We ran r²SCAN on Cr₂VW (P3̄m1) and found that its formation energy is -0.03 eV/atom.

We ran r²SCAN on Ta (Pm-3n) (no spin) and found that its volume is 18.5 Å³/atom. Measurements on Ta (P-421m) find a volume of 18.44 Å³/atom (295 K, diffraction).

We ran r2SCAN+rVV10 on Mn₂Te₅V (P1̄) and found that its formation energy is -0.47 eV/atom.

When InSb₂Sc (P3m1) is calculated with r2SCAN+rVV10, the magnetic moment is 0.00 μB/atom.

When NbScSe₄ (P4₁22) is calculated with r2SCAN+rVV10, the formation energy is -1.27 eV/atom.

When ZrGe2N4 (R-3m) is calculated with r²SCAN, the formation energy is -0.60 eV/atom.

When CuO₂Zn (Pna2₁) is calculated with a test of r2SCAN+U's magnetic order (no splitting calculated) (remark: not an altermagnet), the mean altermagnetic splitting in HSE06 is 0.000 eV.

When the (10-11) surface of ZnInSnSb3 (P3m1) is calculated with r²SCAN, the surface energy is 0.45 J/m2.

When the (10-10) surface of MnFeC (P63mc) (no spin) is calculated with GGA-PBEsol, the surface energy is 3.38 J/m2.

When Ge₄Sb₂Sn₃Te₁₀Zn₁₁ (P3m1) is calculated with r2SCAN+rVV10, the magnetic moment is 0.00 μB/atom.

When chromium phosphide (Pnma) is calculated with r2SCAN+rVV10, the largest atomic moment is 2.27 μB, the magnetisation is 0.00 T, the size of the spin polarisation at Fermi level is 0.00 % and the lead of parallel spins over the best other order is -74.3 meV per magnetic atom.

We ran HSE on Mg₃O₅V₂ (C2/m) and found that its computed band gap is 3.13 eV.

We ran r2SCAN+rVV10 on CN₃P (P2₁) and found that its magnetic moment is 0.00 μB/atom.

When H₆MgSc₃ (R3̄m) is calculated with r²SCAN, the bulk modulus is 80 GPa.

When the (10-1) surface of Nd2TiVO6 (P21/c) is calculated with r²SCAN, the surface energy is 1.51 J/m2.

We ran HSE06+D3 on ruthenium trioxide (P2₁/c) and found that its computed band gap is 0.12 eV.

When FeNi2Bi (Fm-3m) is calculated with r2SCAN+rVV10, the formation energy is 0.28 eV/atom.

When tungsten monoxide (P4₂/mmc) is calculated with r2SCAN+U, the computed least direct gap is 0.54 eV.

We ran r²SCAN on N₆Ta₃Y (I4/mmm) and found that its computed band gap is 0.00 eV.

When Cr₂O₇W (Cm) is calculated with r²SCAN, the shear modulus is 52 GPa and the Young's modulus is 140 GPa.

We ran r2SCAN+rVV10 on the (100) surface of Na4CdO3 (I-4m2) and found that its surface energy is 0.61 J/m2.

When CaMgO₄V₂ (R3̄m) is calculated with r2SCAN+U, the volume is 10.6 Å³/atom.

We ran r²SCAN on rubidium metaphosphate (P2₁/c) and found that its volume is 16.6 Å³/atom. As measured, RbPO3 (P21/c) has a volume of 16.50 Å³/atom (diffraction).

We ran r2SCANh on Fe₄O₇Sr (P3̄1c) and found that its computed band gap is 2.73 eV.